Benchmark for 4H-Ag (P63/mmc)

Lattice constant a: calculated: r2SCAN meta-GGA 2.906 Å; DFT (PBEsol) 2.871 Å; DFT-LDA 2.831 Å; DFT (PBE) 2.919 Å | lab: 2.886 Å (diffraction)
Lattice constant c: calculated: DFT-LDA 9.248 Å; DFT (PBEsol) 9.341 Å; DFT (PBE) 9.669 Å; r2SCAN meta-GGA 9.483 Å | lab: 10.11 Å (4H)
Volume: calculated: r2SCAN+rVV10 16.95 Å³/atom; HISS 17.77 Å³/atom; SCC-DFTB (tight binding) 19.28 Å³/atom; DFT (PBEsol) 16.67 Å³/atom; MEAM (force field) 16.9 Å³/atom; PBE+rVV10L 17.41 Å³/atom; DFT-LDA 16.07 Å³/atom; WC 16.76 Å³/atom; mBEEF 17.49 Å³/atom; r2SCAN+D3(BJ) 16.89 Å³/atom; HSE06 hybrid DFT 17.75 Å³/atom; r2SCAN meta-GGA 17.31 Å³/atom; DFT (PBE) 17.84 Å³/atom; EAM (force field) 17.1 Å³/atom | lab: 18.04 Å³/atom (diffraction)